DFT results

1. rhombohedral FeBa<sub>3</sub>O<sub>4</sub> [#167]: r2SCAN+U shifted to the HSE06 gap n<sub>∞</sub> 2.00, ion-clamped dielectric constant 4.00, refractive index at 589 nm 2.06, birefringence in the long-wavelength limit 0.041, optical anisotropy Δn (589 nm) 0.067, Abbe value 21
2. monoclinic C<sub>16</sub>H<sub>14</sub>CdN<sub>2</sub>O<sub>6</sub> [#15]: r2SCAN+rVV10 electron density-of-states effective mass 8.4 m_0, effective conduction band density of states (300 K) 6.1e+20 cm⁻³, splitting between the lowest and second-lowest conduction bands 0.00 eV, m<sub>h</sub>* 2.3 m_0, m*<sub>DOS</sub>,h 2.3 m_0, effective DOS N<sub>v</sub> (T = 300 K) 8.6e+19 cm⁻³
3. rhombohedral Os<sub>3</sub>NiSc<sub>2</sub> [#166]: DFT-r2SCAN L* 84, a* -1, CIE b* 2, CIE 1976 a,b chroma 2
4. cubic Be<sub>13</sub>Lu [#226]: DFT-r2SCAN average Lu Bader charge 1.59 e, average Be Bader charge -0.12 e
5. La2AgO2 [I4/mmm]: DFT-r2SCAN electric field gradient V<sub>zz</sub> at Ag 13.8 ×10²¹ V/m², Ag quadrupolar asymmetry parameter η<sub>Q</sub> 0.00, electric field gradient V<sub>zz</sub> at La 4.13 ×10²¹ V/m², La quadrupolar asymmetry parameter η<sub>Q</sub> 0.00, unsigned quadrupole coupling constant (QCC) of La 20.6 MHz, max. NQR freq. (La) 4.41 MHz
6. trigonal PuCoZnO<sub>6</sub> [#163]: r2SCAN+U effective mass of holes in the a–b plane 6.8 m_0, c-axis hole effective mass 2.4 m_0
7. monoclinic Ce<sub>2</sub>SrK<sub>3</sub>S<sub>6</sub> [#12]: r2SCAN+rVV10 electric field gradient V<sub>zz</sub> at Sr 3.59 ×10²¹ V/m², Sr quadrupolar asymmetry parameter η<sub>Q</sub> 0.01, unsigned quadrupole coupling constant (QCC) of Sr 26.5 MHz, max. NQR freq. (Sr) 4.41 MHz
8. K2Re3C2N2Se5 [P21/c]: DFT-r2SCAN cell volume per atom 24.0 Å3/atom [expt.: volume = 23.56 Å³/atom (293 K, diffraction)]
9. monoclinic Li<sub>4</sub>GeRuO<sub>6</sub> [#5]: DFT-HSE06 calculated electronic band gap 1.74 eV
10. tetragonal Hg<sub>4</sub>TeSe<sub>2</sub>S [#121]: r2SCAN+rVV10 unsigned quadrupole coupling constant (QCC) of S 3.30 MHz, max. NQR freq. (S) 1.65 MHz
11. ScPt6Sb [P4/mmm]: DFT-r2SCAN unscreened Drude plasma energy 2.58 eV, minimum unscreened ħω_p over polarizations 2.47 eV, lowest plasmon frequency 12.96 eV, absorptance averaged over the solar spectrum in the opaque limit 43 %, daylight transmittance of a 10 nm film 13 %, energy width ΔE of the hyperbolic window 0.00 eV
12. tetragonal Pd<sub>7</sub>YTe<sub>2</sub> [#139]: DFT-r2SCAN interband part of Im ε(ω) at a photon energy of 3 eV 11, interband part of Im ε(ω) at a photon energy of 5 eV 7.5